Simulation summary

Tl4SnSe8 [R3m, #160], -1.5% axial strain in the [0001] direction
functional: PET-OMAD-S+D3(BJ) (machine-learned potential)
atomic volume: 27.0 A^3/atom

ordered Mg0.5Zn0.5LaIn [Immm, #71]
functional: PBEsol
atomic volume: 26.5 A^3/atom

ordered InP0.25Sb0.75 [I-42m, #121]
functional: r2SCAN
atomic volume: 32.6 A^3/atom

Ca3Al3Sn2TaO14 [P321]
functional: MACE-MPA-0 (machine-learned potential)
atomic volume: 13.3 A^3/atom

Sc4Co2NiZn [R-3m, #166], +1.5% axial strain in the [1-100] direction
functional: HSE06
atomic volume: 16.1 A^3/atom

In5Al2Sb7 [I-4m2, #119]
functional: PET-OMat-S (machine-learned potential)
atomic volume: 34.6 A^3/atom

CaCuO2 [P2_1/m, #11]
functional: HSE06
atomic volume: 12.6 A^3/atom

BaMoSe3 [P6_3/mmc, #194]
functional: PBEsol
atomic volume: 24.7 A^3/atom

ordered Mg0.5Zn0.5O [C2/m, #12]
functional: rigid-ion Morse (force field)
atomic volume: 9.3 A^3/atom

Hf2TiS2Se4 [P3m1, #156]
functional: rVV10
atomic volume: 23.7 A^3/atom

PdTe5 [C2/m, #12], biaxial ε∥ = -1%, (001) plane
functional: PET-OMat-S (machine-learned potential)
atomic volume: 29.2 A^3/atom

Lu3Zn4Si2 [P-62m, #189]
functional: HSEsol+SOC
atomic volume: 17.5 A^3/atom

Fe3Ni5 [R-3m], at 7.5 GPa
functional: EAM (force field)
atomic volume: 10.3 A^3/atom

Mg2InSbO6 [R3], +2% uniaxial strain along [0001]
functional: LAK
atomic volume: 11.5 A^3/atom

In2Al3AsSb4 [R3m]
functional: PBEsol
atomic volume: 30.0 A^3/atom

Y2FeC [Immm], +1% biaxial strain in the (001) plane
functional: PBEsol
atomic volume: 20.2 A^3/atom

Ti2ScN [R-3m, #166]
functional: r2SCAN
atomic volume: 15.0 A^3/atom

La4Zn4Al3In [Pm], -0.75% uniaxial strain along [100]
functional: HISS
atomic volume: 23.8 A^3/atom

C2H6Cl5TaTe [Cmc2_1, #36]
functional: HSE06+D3(BJ)
atomic volume: 17.2 A^3/atom
expt.: volume = 17.25 Å³/atom (100 K, diffraction)

GeSb4STe6 [P-3m1, #164]
functional: r2SCAN+rVV10
atomic volume: 30.5 A^3/atom

Li2CaMgI6 [R3, #146]
functional: vdW-DF
atomic volume: 36.1 A^3/atom

Zn2Ge3O8 [C2/m, #12]
functional: OFR2
atomic volume: 10.4 A^3/atom
expt.: Zn2Ge3O8 (P4332): volume = 10.65 Å³/atom (diffraction)

NbMn8Co3 [P3m1, #156]
functional: HSE12s
remark: doubtful: the cell isn't fully relaxed
atomic volume: 16.9 A^3/atom

Ga3AlPAs3 [P3m1]
functional: PET-OMat-S (machine-learned potential)
atomic volume: 23.0 A^3/atom

CaSiP2O8 [C2/c, #15], -3.6% axial strain in the [001] direction
functional: PBEsol
atomic volume: 10.9 A^3/atom

CoPtSi [P4/nmm], -1.5% uniaxial strain along [001]
functional: r2SCAN
atomic volume: 12.5 A^3/atom

Au3NO3Se [R3c, #161]
functional: PBEsol
atomic volume: 15.5 A^3/atom

SrAuBi [P6_3/mmc, #194]
functional: r2SCAN
atomic volume: 30.1 A^3/atom
expt.: volume = 28.80 Å³/atom (diffraction)

Co2Ag3Ni3 [Amm2, #38]
functional: MACE-MPA-0 (machine-learned potential)
atomic volume: 13.7 A^3/atom

C10H4N2S2 [P21/c], +1% biaxial strain in the (010) plane
functional: r2SCAN+rVV10
atomic volume: 12.2 A^3/atom
expt.: unstrained C10H4N2S2 (P21/c): volume = 12.86 Å³/atom (293 K, diffraction)

CdZn3Se3Te [Imm2]
functional: HSE06
atomic volume: 26.0 A^3/atom

NbMoSe4 [Pmma, #51]
functional: r2SCAN+D3(BJ)
atomic volume: 21.2 A^3/atom